ThGa2 (#191), biaxially strained by -1.5% in the (0001) plane; PBEsol; volume: 21 Å³ per atom [lab value: unstrained ThGa2 (P6/mmm): volume = 22.17 Å³/atom (diffraction)]
LuIn2Bi2As (#187), at 1 gigapascals; PET-MAD-S 1.6 (machine-learned potential); volume: 35 Å³ per atom